DFT results

rutile ZnF2 (P42/mnm); r2SCAN0; V/N: 11.3 Å³ per atom; vs expt.: volume 11.56 Å³/atom (diffraction)
C15 ZrCo2 (Fd-3m); vdW-DF-cx; unit-cell edge length a: 6.818 angstrom; vs expt.: a = 6.95 Å (C15)